Relaxed structures from a DFT study of interstitial Ar in HfS2 (P-3m1)

They can include metastable forms and reference structures, such as a clean host or a free molecule. Learned potentials proposed many of the starting structures, and made any amorphous part.

A periodic cell (ArHf18S36), relaxed in r2SCAN+rVV10:
55
Lattice="10.8913 0 0 5.4457 9.4321 0 0 0 11.7602" pbc="T T T"
S 10.889 2.184 1.164
S 7.333 8.345 1.165
S 14.441 8.343 1.165
S 3.605 2.084 1.294
S 7.281 2.083 1.294
S 9.062 5.235 1.292
S 12.715 5.236 1.291
S 5.444 5.267 1.295
S 10.891 8.401 1.29
Ar 10.89 0.004 2.966
S 5.453 1.037 4.592
S 3.626 4.201 4.585
S 7.279 4.2 4.59
S 10.897 4.171 4.586
S 9.063 7.351 4.592
S 12.736 7.351 4.586
S 1.938 1.113 4.691
S 8.968 1.112 4.696
S 5.451 7.207 4.693
Hf 10.902 6.287 5.942
Hf 0.002 0.002 6.009
Hf 5.448 3.147 6.001
Hf 3.664 0.006 6.078
Hf 7.236 0.002 6.073
Hf 1.841 3.169 6.066
Hf 9.063 3.169 6.07
Hf 3.622 6.266 6.069
Hf 7.279 6.263 6.07
S 10.899 2.081 7.446
S 7.25 8.393 7.449
S 3.668 2.121 7.481
S 7.232 2.115 7.477
S 5.449 5.203 7.476
S 9.117 5.26 7.465
S 12.682 5.256 7.464
S 10.899 8.347 7.466
S 14.545 8.393 7.452
S 1.822 1.056 10.16
S 5.443 1.088 10.178
S 9.066 1.058 10.16
S 3.661 4.177 10.18
S 7.227 4.177 10.178
S 10.889 4.233 10.169
S 5.445 7.326 10.162
S 9.106 7.322 10.166
S 12.672 7.318 10.162
Hf 0.002 0.002 11.534
Hf 3.659 0 11.571
Hf 7.234 0.001 11.566
Hf 9.059 3.17 11.575
Hf 12.718 3.17 11.573
Hf 7.275 6.268 11.574
Hf 10.889 6.29 11.64
Hf 14.503 6.271 11.572
Hf 5.444 3.147 11.698

A periodic cell (ArHf18S36, charge +2), relaxed in r2SCAN+rVV10 with forces of up to 0.13 eV/Å left:
55
Lattice="10.8913 0 0 5.4457 9.4321 0 0 0 11.7602" pbc="T T T"
S 3.699 2.231 1.115
S 10.844 2.232 1.144
S 7.259 2.227 1.251
S 5.466 5.303 1.276
S 9.066 5.31 1.277
S 12.714 5.29 1.283
S 7.273 8.487 1.257
S 10.868 8.484 1.309
S 14.555 8.479 1.314
Ar 1.875 1.657 3.215
S 7.25 4.091 4.403
S 12.701 7.211 4.415
S 5.402 0.955 4.472
S 9.083 0.955 4.466
S 10.964 3.993 4.544
S 5.341 7.317 4.504
S 9.166 7.32 4.519
S 3.56 4.001 4.555
S 1.804 0.348 5.367
Hf 7.245 6.171 5.704
Hf 3.616 6.135 5.846
Hf 10.903 6.123 5.833
Hf 12.692 9.309 5.812
Hf 5.468 3.098 5.965
Hf 9.043 3.107 5.956
Hf 1.809 3.062 6.177
Hf 9.485 9.308 6.165
Hf 15.904 9.326 6.163
S 7.241 8.542 7.201
S 7.262 1.957 7.307
S 5.501 5.228 7.289
S 9.005 5.223 7.274
S 12.7 5.134 7.4
S 3.757 2.035 7.458
S 10.746 2.039 7.455
S 11.096 8.144 7.456
S 14.319 8.143 7.457
S 1.817 1.124 10.134
S 5.501 1.103 10.146
S 3.647 4.34 10.123
S 7.275 4.331 10.095
S 10.881 4.335 10.131
S 9.042 1.102 10.159
S 5.452 7.422 10.162
S 9.079 7.412 10.161
S 12.715 7.422 10.233
Hf 9.055 3.246 11.518
Hf 5.49 3.256 11.494
Hf 12.715 3.256 11.496
Hf 3.654 0.092 11.556
Hf 10.881 0.091 11.576
Hf 7.26 6.384 11.628
Hf 7.266 0.084 11.668
Hf 10.89 6.379 11.653
Hf 14.534 6.375 11.652

A periodic cell (ArHf18S36, charge +2), relaxed in r2SCAN+rVV10:
55
Lattice="10.8913 0 0 5.4457 9.4321 0 0 0 11.7602" pbc="T T T"
Hf 7.2 0.051 0.012
Hf 5.389 3.184 0.016
Hf 9.023 3.201 0.031
Hf 3.577 0.053 0.139
Hf 12.646 3.214 0.126
Hf 7.209 6.33 0.092
Hf 10.841 6.333 0.06
Hf 14.455 6.33 0.071
Hf 10.815 0.058 0.158
S 7.203 2.138 1.455
S 3.599 2.159 1.529
S 10.803 2.176 1.542
S 5.388 5.258 1.483
S 9.031 5.276 1.499
S 12.645 5.311 1.527
S 7.21 8.419 1.546
S 10.859 8.43 1.504
S 14.419 8.431 1.51
S 7.433 4.053 4.243
S 5.597 1.084 4.269
S 3.695 4.149 4.314
S 5.492 7.325 4.293
S 12.677 7.377 4.301
S 9.222 0.955 4.412
S 11.003 4.136 4.396
S 9.166 7.439 4.404
S 1.897 0.874 4.595
Hf 7.412 6.157 5.462
Hf 14.453 6.272 5.57
Hf 3.966 0.148 5.734
Hf 5.613 3.151 5.663
Hf 7.394 0 5.834
Hf 1.9 3.111 5.837
Hf 10.97 6.249 5.822
Hf 9.234 3.085 5.876
Hf 5.406 9.287 5.882
S 7.324 2.112 7.22
S 3.889 2.27 7.191
S 9.12 5.213 7.157
S 12.8 5.234 7.209
S 5.402 5.37 7.223
S 14.461 8.264 7.243
S 10.999 8.384 7.231
S 10.999 1.992 7.29
S 6.491 7.086 7.553
Ar 8.079 9.177 8.09
S 5.35 1.073 10.364
S 9.046 1.087 10.386
S 3.552 4.238 10.388
S 10.857 4.239 10.388
S 7.202 4.258 10.361
S 9.024 7.381 10.436
S 12.649 7.369 10.369
S 1.728 1.131 10.518
S 5.38 7.415 10.466

A periodic cell (ArHf18S36), relaxed in r2SCAN+rVV10:
55
Lattice="10.8913 0 0 5.4457 9.4321 0 0 0 11.7602" pbc="T T T"
Hf 5.47 9.405 0.014
Hf 1.81 3.119 0.133
Hf 9.122 3.117 0.135
Hf 3.641 6.285 0.129
Hf 7.298 6.281 0.13
Hf 10.914 6.265 0.071
Hf 9.086 9.382 0.134
Hf 12.747 9.384 0.133
Hf 5.466 3.115 0.256
S 10.915 2.032 1.527
S 9.128 5.23 1.54
S 12.701 5.229 1.538
S 10.915 8.322 1.54
S 7.252 8.374 1.528
S 14.579 8.374 1.529
S 3.624 2.051 1.573
S 7.315 2.052 1.574
S 5.469 5.248 1.57
S 1.802 0.993 4.228
S 9.125 0.998 4.232
S 10.91 4.199 4.241
S 5.465 7.339 4.234
S 9.126 7.288 4.247
S 12.694 7.288 4.244
S 5.465 1.075 4.314
S 3.703 4.133 4.309
S 7.226 4.131 4.305
Hf 1.806 3.112 5.63
Hf 9.126 3.112 5.635
Hf 3.637 6.281 5.641
Hf 7.294 6.276 5.641
Hf 9.079 9.376 5.641
Hf 12.744 9.376 5.64
Hf 5.467 9.399 5.713
Hf 5.467 3.111 5.847
Hf 10.913 6.259 5.772
S 3.477 1.97 7.052
S 7.445 1.975 7.053
S 10.911 2.077 7.117
S 9.078 5.197 7.124
S 12.744 5.195 7.124
S 5.466 5.395 7.059
S 7.29 8.346 7.122
S 14.526 8.344 7.121
S 10.911 8.371 7.129
Ar 5.457 3.098 8.683
S 1.865 1.035 10.413
S 9.077 1.034 10.412
S 10.915 4.153 10.417
S 5.47 7.284 10.411
S 9.088 7.317 10.414
S 12.742 7.318 10.416
S 5.472 0.97 10.567
S 3.616 4.189 10.561
S 7.325 4.189 10.556

A periodic cell (ArHf18S36, charge +2), relaxed in r2SCAN+rVV10 with forces of up to 0.13 eV/Å left:
55
Lattice="10.8913 0 0 5.4457 9.4321 0 0 0 11.7602" pbc="T T T"
Hf 10.843 6.238 0.002
Hf 9.04 9.368 0.017
Hf 16.297 9.381 0.048
Hf 5.407 3.07 0.148
Hf 9.034 3.093 0.059
Hf 12.645 3.075 0.119
Hf 7.229 6.232 0.086
Hf 14.474 6.229 0.133
S 10.861 8.328 1.439
S 3.58 1.993 1.526
S 7.242 1.995 1.498
S 10.826 2.027 1.511
S 5.415 5.198 1.539
S 9.06 5.197 1.481
S 12.631 5.205 1.512
S 7.224 8.344 1.483
S 14.467 8.35 1.489
S 9.097 7.514 4.226
S 9.067 0.969 4.304
S 7.242 4.186 4.278
S 10.872 4.226 4.308
S 12.596 7.393 4.267
S 1.799 1.121 4.399
S 5.435 1.171 4.401
S 5.302 7.322 4.415
S 3.722 4.302 4.593
Hf 7.305 6.435 5.453
Hf 9.1 3.063 5.58
Hf 10.804 6.393 5.638
Hf 14.232 6.452 5.744
Hf 7.201 0.089 5.807
Hf 12.659 3.184 5.828
Hf 10.886 0.046 5.852
Hf 3.603 0.113 5.865
Hf 5.58 3.138 5.88
S 7.373 2.045 7.245
S 10.833 2.139 7.217
S 8.95 5.105 7.243
S 12.395 5.324 7.187
S 7.264 8.381 7.159
S 10.841 8.384 7.197
S 14.447 8.447 7.224
S 3.652 2.207 7.276
S 6.907 5.148 7.516
Ar 4.296 5.527 8.089
S 9.013 7.268 10.344
S 1.771 1.011 10.383
S 5.401 1.024 10.37
S 9.045 1.006 10.36
S 10.86 4.117 10.378
S 5.409 7.275 10.424
S 12.701 7.251 10.358
S 3.575 4.088 10.514
S 7.196 4.115 10.453
Hf 12.667 9.375 11.754

A periodic cell (ArHf18S36), relaxed in r2SCAN+rVV10:
55
Lattice="10.8913 0 0 5.4457 9.4321 0 0 0 11.7602" pbc="T T T"
S 3.452 1.958 1.149
S 7.42 1.962 1.149
S 10.885 2.063 1.213
S 9.051 5.183 1.223
S 12.715 5.183 1.22
S 5.441 5.38 1.156
S 7.263 8.333 1.221
S 14.5 8.331 1.219
S 10.885 8.358 1.226
Ar 5.436 3.083 2.784
S 1.849 1.015 4.511
S 9.063 1.015 4.509
S 10.902 4.133 4.516
S 5.455 7.266 4.509
S 9.074 7.298 4.515
S 12.732 7.298 4.516
S 5.459 0.954 4.665
S 3.6 4.172 4.662
S 7.311 4.169 4.653
Hf 10.903 6.245 5.93
Hf 5.455 9.386 5.873
Hf 1.797 3.099 5.994
Hf 9.108 3.097 5.992
Hf 3.63 6.266 5.992
Hf 7.282 6.26 5.989
Hf 9.072 9.365 5.993
Hf 12.733 9.365 5.991
Hf 5.452 3.098 6.115
S 3.611 2.034 7.433
S 7.3 2.033 7.432
S 10.9 2.013 7.386
S 5.456 5.229 7.432
S 9.114 5.212 7.397
S 12.688 5.21 7.399
S 10.901 8.303 7.398
S 7.237 8.355 7.385
S 14.564 8.356 7.39
S 1.777 0.98 10.085
S 9.101 0.985 10.089
S 10.883 4.186 10.098
S 5.44 7.325 10.093
S 9.1 7.276 10.103
S 12.667 7.274 10.102
S 5.438 1.06 10.171
S 3.678 4.12 10.166
S 7.201 4.119 10.162
Hf 9.099 3.1 11.492
Hf 12.67 3.1 11.487
Hf 7.27 6.264 11.5
Hf 14.502 6.268 11.499
Hf 9.052 9.363 11.5
Hf 12.718 9.363 11.497
Hf 10.883 6.247 11.629
Hf 5.441 9.386 11.57
Hf 5.442 3.098 11.701

A periodic cell (ArHf18S36), relaxed in r2SCAN+rVV10 with forces of up to 0.12 eV/Å left:
55
Lattice="10.8913 0 0 5.4457 9.4321 0 0 0 11.7602" pbc="T T T"
Hf 9.049 3.108 0.027
S 7.04 1.951 1.193
S 11.015 1.987 1.258
S 3.612 2.073 1.291
S 5.433 5.177 1.301
S 12.663 5.198 1.31
S 9.059 5.381 1.254
S 7.22 8.341 1.316
S 10.88 8.346 1.294
S 14.477 8.37 1.306
Ar 8.949 3.062 2.867
S 1.834 1.041 4.592
S 5.525 1.068 4.593
S 3.686 4.175 4.59
S 5.517 7.343 4.617
S 9.107 7.31 4.59
S 12.757 7.337 4.578
S 10.954 4.193 4.693
S 9.136 0.977 4.762
S 7.265 4.235 4.775
Hf 1.883 3.137 6.043
Hf 3.68 6.283 6.009
Hf 10.953 6.304 6.033
Hf 9.131 9.429 5.953
Hf 5.468 3.147 6.088
Hf 7.294 6.314 6.106
Hf 5.507 9.404 6.1
Hf 12.738 9.402 6.066
Hf 9.131 3.141 6.197
S 3.664 2.059 7.46
S 7.279 2.062 7.51
S 10.978 2.088 7.516
S 12.768 5.245 7.454
S 5.453 5.253 7.499
S 9.146 5.267 7.511
S 14.558 8.337 7.486
S 7.351 8.408 7.489
S 10.907 8.381 7.454
S 5.37 0.982 10.144
S 1.806 0.995 10.188
S 7.292 4.14 10.247
S 3.587 4.199 10.177
S 5.395 7.291 10.202
S 9.043 7.327 10.183
S 12.71 7.268 10.177
S 9.062 1.07 10.251
S 10.81 4.125 10.252
Hf 5.387 3.106 11.54
Hf 12.658 9.369 11.547
Hf 1.815 3.109 11.59
Hf 7.221 6.275 11.603
Hf 10.876 6.273 11.586
Hf 5.43 9.375 11.608
Hf 14.498 6.255 11.714
Hf 9.048 9.392 11.653

A periodic cell (ArHf36S72), relaxed in r2SCAN+rVV10:
109
Lattice="10.8913 -6.2881 -5.8801 0 12.5762 -5.8801 10.8913 6.2881 5.8801" pbc="T T T"
Ar 10.891 6.287 -8.807
S 10.889 -1.982 -7.463
S 3.729 10.415 -7.462
S 18.048 10.415 -7.46
S 9.071 1.12 -7.243
S 12.708 1.12 -7.241
S 5.508 7.292 -7.241
S 16.27 7.29 -7.241
S 7.326 10.441 -7.243
S 10.89 10.416 -7.15
S 14.452 10.44 -7.244
S 7.307 4.216 -7.148
S 14.47 4.218 -7.146
S 10.888 4.116 -6.987
S 9.01 7.367 -6.985
S 12.769 7.368 -6.984
Hf 7.264 -0.005 -5.877
Hf 10.889 -0.005 -5.877
Hf 14.515 -0.006 -5.875
Hf 3.63 6.288 -5.874
Hf 18.148 6.289 -5.875
Hf 5.443 9.428 -5.876
Hf 16.334 9.427 -5.876
Hf 7.255 12.568 -5.878
Hf 14.522 12.567 -5.88
Hf 5.444 3.139 -5.838
Hf 16.333 3.142 -5.837
Hf 10.89 12.569 -5.842
Hf 9.057 3.11 -5.652
Hf 12.719 3.111 -5.651
Hf 9.056 9.454 -5.652
Hf 12.723 9.455 -5.65
Hf 7.225 6.284 -5.649
Hf 10.89 6.283 -5.598
Hf 14.553 6.286 -5.647
S 10.889 -4.159 -4.796
S 1.846 11.504 -4.794
S 19.933 11.504 -4.794
S 9.072 -1.136 -4.512
S 12.705 -1.135 -4.511
S 3.557 8.42 -4.509
S 18.221 8.419 -4.51
S 5.374 11.567 -4.511
S 16.404 11.566 -4.514
S 7.199 2.026 -4.353
S 14.578 2.027 -4.353
S 5.357 5.214 -4.354
S 16.42 5.217 -4.351
S 9.047 11.608 -4.358
S 12.731 11.608 -4.356
S 10.888 1.975 -4.294
S 7.157 8.438 -4.292
S 14.62 8.438 -4.29
S 9.048 5.219 -4.229
S 12.731 5.219 -4.228
S 10.889 8.411 -4.231
S 1.86 1.07 -1.673
S 19.918 1.07 -1.674
S 10.889 16.708 -1.671
S 5.53 1.062 -1.521
S 16.249 1.062 -1.523
S 3.688 4.255 -1.522
S 18.092 4.254 -1.523
S 9.048 13.535 -1.52
S 12.731 13.534 -1.518
S 9.092 1.025 -1.416
S 12.686 1.024 -1.417
S 7.274 4.197 -1.442
S 10.889 4.182 -1.428
S 14.506 4.196 -1.444
S 9.068 7.336 -1.426
S 12.709 7.334 -1.427
S 5.434 7.36 -1.412
S 16.344 7.358 -1.414
S 7.231 10.47 -1.411
S 10.889 10.458 -1.442
S 14.545 10.469 -1.411
Hf 3.66 -0.009 -0.225
Hf 18.119 -0.008 -0.226
Hf 1.826 3.168 -0.225
Hf 19.951 3.167 -0.226
Hf 9.056 15.689 -0.222
Hf 12.722 15.689 -0.222
Hf 5.441 3.138 -0.039
Hf 9.071 3.134 -0.003
Hf 12.708 3.134 -0.004
Hf 16.338 3.138 -0.042
Hf 7.253 6.284 -0.001
Hf 10.889 6.283 -0.007
Hf 14.525 6.284 -0.003
Hf 9.071 9.433 0
Hf 12.706 9.431 -0.001
Hf 10.889 12.573 -0.037
S 3.575 2.06 1.27
S 18.202 2.061 1.27
S 10.889 14.725 1.274
S 7.234 2.102 1.416
S 10.889 2.111 1.437
S 14.547 2.1 1.413
S 5.439 5.209 1.418
S 9.071 5.233 1.42
S 12.708 5.233 1.418
S 16.339 5.207 1.415
S 7.275 8.369 1.441
S 10.888 8.38 1.421
S 14.502 8.369 1.441
S 9.094 11.54 1.418
S 12.683 11.538 1.417
Hf 10.889 6.284 5.519

A periodic cell (ArHf36S72, charge +2), relaxed in r2SCAN+rVV10:
109
Lattice="10.8913 -6.2881 -5.8801 0 12.5762 -5.8801 10.8913 6.2881 5.8801" pbc="T T T"
S 12.774 0.857 -7.501
S 10.929 4.143 -7.486
S 7.182 4.186 -7.479
S 16.566 7.379 -7.507
S 10.982 -2.187 -7.366
S 9.141 0.954 -7.418
S 14.61 4.239 -7.37
S 5.477 7.325 -7.393
S 9.138 7.275 -7.38
S 3.731 10.458 -7.36
S 14.595 10.473 -7.408
S 18.317 10.52 -7.424
S 7.382 10.421 -7.34
S 10.982 10.41 -7.335
S 12.793 7.147 -7.213
Hf 12.84 2.957 -6.286
Hf 8.974 3.117 -6.196
Hf 14.912 6.432 -6.121
Hf 10.984 -0.163 -6.032
Hf 10.774 6.178 -5.984
Hf 7.238 6.266 -5.966
Hf 16.508 9.531 -6.029
Hf 9.149 -3.191 -5.861
Hf 1.914 9.414 -5.926
Hf 5.526 9.406 -5.923
Hf 9.163 9.399 -5.869
Hf 12.813 9.38 -5.938
Hf 3.733 12.533 -5.915
Hf 10.996 12.523 -5.904
Hf 0.109 12.552 -5.899
S 14.59 2.047 -4.65
S 7.343 2.09 -4.57
S 10.809 2.161 -4.568
S 9.005 5.126 -4.592
S 16.493 5.248 -4.597
S 14.76 8.446 -4.606
S 18.26 8.38 -4.567
S 10.993 -4.222 -4.451
S 9.196 -1.029 -4.503
S 12.785 -1.048 -4.526
S 5.496 5.203 -4.504
S 10.999 8.227 -4.512
S 7.332 8.316 -4.498
S 3.719 8.357 -4.49
S 12.82 11.45 -4.496
S 1.919 11.496 -4.478
S 5.545 11.485 -4.483
S 9.176 11.462 -4.466
S 16.447 11.512 -4.529
S 20.059 11.507 -4.499
S 11.907 3.853 -4.204
Ar 13.543 5.903 -3.714
S 1.916 1.024 -1.457
S 5.553 0.997 -1.472
S 16.426 1.058 -1.469
S 20.085 1.058 -1.461
S 3.729 4.106 -1.487
S 5.572 7.282 -1.521
S 7.397 10.439 -1.511
S 9.222 13.616 -1.523
S 12.792 13.606 -1.493
S 11.012 16.769 -1.482
S 9.183 1.023 -1.436
S 12.778 1.059 -1.441
S 7.384 4.137 -1.447
S 18.227 4.136 -1.437
S 9.215 7.27 -1.406
S 16.335 7.256 -1.44
S 11.003 10.425 -1.434
S 14.529 10.429 -1.446
S 10.977 4.191 -1.283
S 14.585 4.156 -1.332
S 12.749 7.317 -1.249
Hf 14.604 -0.017 -0.068
Hf 18.264 0.006 -0.065
Hf 3.768 6.203 -0.093
Hf 18.201 6.246 -0.053
Hf 5.58 9.377 -0.09
Hf 16.338 9.383 -0.051
Hf 7.488 12.554 -0.085
Hf 11.012 12.556 -0.058
Hf 14.583 12.553 -0.053
Hf 9.205 15.717 -0.062
Hf 7.361 -0.042 -0.042
Hf 1.936 3.077 0.004
Hf 5.555 3.094 -0.048
Hf 16.418 3.109 0.026
Hf 7.361 6.242 -0.038
Hf 9.172 9.388 -0.036
Hf 9.162 3.094 0.053
Hf 12.785 3.096 0.108
Hf 14.593 6.246 0.13
Hf 12.763 9.418 0.096
Hf 10.957 6.256 0.172
S 7.33 2.031 1.424
S 3.737 2.056 1.414
S 18.256 2.054 1.439
S 5.519 5.2 1.382
S 7.319 8.363 1.388
S 9.177 11.514 1.391
S 12.784 11.553 1.438
S 10.987 14.655 1.376
S 10.964 2 1.472
S 14.63 2.011 1.456
S 9.089 5.198 1.494
S 16.469 5.207 1.47
S 10.922 8.403 1.516
S 14.623 8.381 1.493
S 12.795 5.184 1.554

A periodic cell (ArHf18S36), relaxed in r2SCAN+rVV10:
55
Lattice="10.8913 0 0 5.4457 9.4321 0 0 0 11.7602" pbc="T T T"
S 10.853 2.147 1.146
S 7.256 8.363 1.17
S 14.457 8.369 1.179
S 3.563 2.084 1.317
S 7.25 2.091 1.317
S 9.026 5.229 1.311
S 12.677 5.236 1.31
S 5.407 5.267 1.316
S 10.857 8.398 1.318
Ar 10.881 0.059 3.054
S 5.422 1.042 4.612
S 3.601 4.202 4.604
S 7.252 4.205 4.603
S 10.868 4.177 4.6
S 5.422 7.154 4.645
S 9.042 7.361 4.605
S 12.699 7.359 4.602
S 8.87 1.15 4.67
S 1.986 1.154 4.672
Hf 10.867 0.005 5.843
Hf 5.424 3.148 6.014
Hf 10.87 6.289 5.955
Hf 3.641 0.009 6.107
Hf 7.207 0.007 6.099
Hf 9.033 3.173 6.088
Hf 12.703 3.172 6.089
Hf 7.252 6.271 6.077
Hf 14.486 6.275 6.076
S 10.867 2.035 7.4
S 7.174 8.422 7.403
S 14.564 8.423 7.407
S 3.642 2.131 7.507
S 7.209 2.123 7.502
S 5.423 5.217 7.485
S 9.082 5.265 7.48
S 12.658 5.265 7.479
S 10.871 8.348 7.492
S 1.816 1.067 10.152
S 5.411 1.082 10.208
S 9.004 1.064 10.152
S 3.629 4.182 10.2
S 7.187 4.179 10.199
S 10.856 4.234 10.185
S 5.409 7.299 10.152
S 9.065 7.325 10.191
S 12.641 7.328 10.195
Hf 10.854 0.003 11.458
Hf 7.199 0.003 11.607
Hf 9.024 3.168 11.587
Hf 12.689 3.171 11.59
Hf 7.237 6.269 11.602
Hf 14.47 6.275 11.6
Hf 9.064 9.431 11.602
Hf 5.408 3.143 11.713
Hf 10.85 6.288 11.656

A periodic cell (ArHf36S72), relaxed in r2SCAN+rVV10 with forces of up to 0.12 eV/Å left:
109
Lattice="10.8913 -6.2881 -5.8801 0 12.5762 -5.8801 10.8913 6.2881 5.8801" pbc="T T T"
Hf 10.889 6.286 -11.637
S 10.889 10.413 -7.454
S 7.171 10.425 -7.352
S 14.612 10.425 -7.355
S 9.05 7.259 -7.298
S 12.732 7.258 -7.3
S 10.89 -2.108 -7.225
S 9.068 1.05 -7.226
S 12.713 1.05 -7.227
S 7.235 4.19 -7.2
S 10.891 4.174 -7.238
S 14.546 4.189 -7.2
S 18.204 10.451 -7.15
S 5.395 7.3 -7.143
S 16.387 7.299 -7.148
S 3.577 10.45 -7.144
Hf 9.06 9.407 -5.986
Hf 12.722 9.407 -5.99
Hf 9.07 -3.154 -5.8
Hf 12.711 -3.152 -5.799
Hf 7.255 -0.006 -5.798
Hf 10.892 -0.002 -5.809
Hf 14.524 -0.004 -5.797
Hf 5.447 3.141 -5.751
Hf 9.075 3.146 -5.797
Hf 12.706 3.144 -5.796
Hf 16.336 3.141 -5.751
Hf 7.263 6.294 -5.776
Hf 10.891 6.288 -5.826
Hf 14.52 6.294 -5.777
Hf 5.452 9.431 -5.772
Hf 16.331 9.43 -5.777
Hf 3.638 12.571 -5.779
Hf 18.143 12.571 -5.781
Hf 3.666 6.284 -5.556
Hf 18.116 6.284 -5.56
Hf 1.831 9.459 -5.562
Hf 19.948 9.458 -5.566
S 9.07 11.522 -4.684
S 12.714 11.52 -4.688
S 10.893 8.435 -4.499
S 10.89 -4.172 -4.357
S 9.075 -1.054 -4.379
S 12.706 -1.053 -4.376
S 7.281 2.08 -4.355
S 10.89 2.093 -4.375
S 14.503 2.082 -4.353
S 9.101 5.249 -4.371
S 12.682 5.248 -4.371
S 7.336 8.42 -4.4
S 14.448 8.421 -4.403
S 5.516 11.571 -4.404
S 16.264 11.569 -4.408
S 5.532 5.217 -4.261
S 16.253 5.217 -4.261
S 1.838 11.61 -4.266
S 19.941 11.608 -4.267
S 3.728 8.439 -4.195
S 18.053 8.437 -4.198
Ar 10.897 12.601 -2.761
S 9.019 1.073 -1.578
S 12.761 1.076 -1.58
S 10.891 4.296 -1.484
S 5.368 1.061 -1.421
S 16.413 1.061 -1.424
S 3.618 4.198 -1.359
S 18.164 4.196 -1.36
S 7.207 4.25 -1.426
S 14.576 4.25 -1.426
S 1.801 1.022 -1.324
S 19.979 1.022 -1.326
S 5.457 7.358 -1.321
S 9.069 7.395 -1.276
S 12.711 7.395 -1.276
S 16.323 7.358 -1.323
S 7.301 10.506 -1.186
S 14.479 10.506 -1.184
S 10.89 16.711 -1.185
S 10.89 10.324 -1.091
S 8.93 13.701 -1.078
S 12.853 13.703 -1.073
Hf 10.892 -0.001 -0.296
Hf 7.233 -0.006 -0.108
Hf 14.547 -0.004 -0.113
Hf 9.064 3.167 -0.12
Hf 12.719 3.167 -0.12
Hf 5.449 3.139 0.052
Hf 16.332 3.139 0.051
Hf 7.267 6.28 0.099
Hf 10.89 6.282 0.095
Hf 14.513 6.28 0.098
Hf 10.89 12.575 0.146
Hf 9.057 9.402 0.305
Hf 12.722 9.401 0.305
S 10.891 2.108 1.182
S 7.312 2.068 1.377
S 14.471 2.067 1.376
S 3.655 2.109 1.508
S 18.126 2.107 1.507
S 5.444 5.211 1.507
S 9.075 5.153 1.468
S 12.705 5.153 1.467
S 16.335 5.209 1.506
S 7.206 8.319 1.613
S 14.575 8.32 1.612
S 10.889 8.271 1.671
S 9.105 11.538 1.667
S 12.674 11.537 1.667
S 10.888 14.637 1.666

A periodic cell (ArHf18S36, charge +2), relaxed in r2SCAN+rVV10 with forces of up to 0.10 eV/Å left:
55
Lattice="10.8913 0 0 5.4457 9.4321 0 0 0 11.7602" pbc="T T T"
Hf 3.641 6.186 0.001
Hf 7.247 6.194 0.012
Hf 9.094 3.159 0.128
Hf 12.672 3.162 0.119
Hf 5.444 3.125 0.348
Hf 8.643 9.381 0.349
Hf 13.122 9.368 0.32
S 12.637 5.28 1.441
S 10.879 8.604 1.376
S 10.891 2.017 1.471
S 9.133 5.284 1.455
S 3.486 2.105 1.626
S 7.396 2.091 1.623
S 5.441 5.2 1.57
S 7.052 8.195 1.63
S 14.726 8.206 1.62
S 1.795 1.105 4.32
S 5.467 1.123 4.297
S 9.141 1.108 4.313
S 3.641 4.337 4.294
S 7.294 4.339 4.288
S 10.92 4.341 4.26
S 9.101 7.42 4.328
S 12.735 7.416 4.327
S 5.469 7.423 4.396
Hf 3.64 0.096 5.736
Hf 7.297 0.096 5.726
Hf 5.469 3.26 5.66
Hf 9.135 3.26 5.662
Hf 12.697 3.252 5.675
Hf 10.91 0.089 5.83
Hf 7.291 6.38 5.816
Hf 10.915 6.393 5.796
Hf 14.536 6.38 5.82
S 7.35 2.232 7.048
S 3.593 2.232 7.061
S 10.911 2.231 7.175
S 5.471 5.286 7.209
S 9.116 5.311 7.201
S 12.715 5.311 7.205
S 7.309 8.482 7.234
S 10.917 8.495 7.188
S 14.516 8.483 7.235
Ar 5.491 1.702 9.143
S 10.881 4.152 10.328
S 5.441 7.269 10.342
S 1.836 1.01 10.394
S 9.043 1.016 10.391
S 8.976 7.384 10.439
S 12.794 7.38 10.441
S 3.706 4.051 10.474
S 7.192 4.061 10.476
S 5.433 0.412 11.306
Hf 10.877 6.228 11.635
Hf 5.44 9.372 11.737

A periodic cell (ArHf18S36, charge +2), relaxed in HSE06 with forces of up to 0.11 eV/Å left:
55
Lattice="10.8913 0 0 5.4457 9.4321 0 0 0 11.7602" pbc="T T T"
Hf 7.198 0.054 0.005
Hf 5.389 3.187 0.007
Hf 9.023 3.202 0.02
Hf 3.582 0.056 0.136
Hf 12.646 3.215 0.129
Hf 7.21 6.33 0.088
Hf 10.842 6.332 0.058
Hf 14.455 6.331 0.069
Hf 10.819 0.058 0.163
S 7.204 2.143 1.442
S 3.604 2.164 1.52
S 10.799 2.181 1.536
S 5.388 5.259 1.478
S 9.032 5.275 1.491
S 12.646 5.315 1.527
S 7.214 8.417 1.541
S 10.862 8.429 1.497
S 14.414 8.433 1.506
S 7.44 4.042 4.239
S 5.611 1.085 4.271
S 3.695 4.141 4.322
S 5.485 7.326 4.298
S 12.669 7.378 4.31
S 9.221 0.955 4.422
S 11.004 4.135 4.404
S 9.171 7.443 4.407
S 1.895 0.863 4.612
Hf 7.409 6.155 5.45
Hf 14.449 6.27 5.574
Hf 3.977 0.149 5.735
Hf 5.619 3.154 5.666
Hf 1.901 3.108 5.846
Hf 10.967 6.242 5.833
Hf 12.84 9.428 5.843
Hf 9.234 3.087 5.883
Hf 5.4 9.283 5.893
S 7.325 2.113 7.22
S 3.895 2.269 7.193
S 9.105 5.217 7.155
S 12.803 5.232 7.214
S 5.399 5.376 7.223
S 10.997 8.381 7.237
S 10.996 1.989 7.288
S 14.459 8.252 7.25
S 6.49 7.085 7.547
Ar 8.066 9.181 8.079
S 5.347 1.076 10.362
S 9.053 1.083 10.387
S 3.548 4.24 10.389
S 10.862 4.24 10.387
S 7.202 4.261 10.359
S 9.024 7.387 10.434
S 12.65 7.37 10.37
S 1.73 1.13 10.515
S 5.381 7.418 10.462
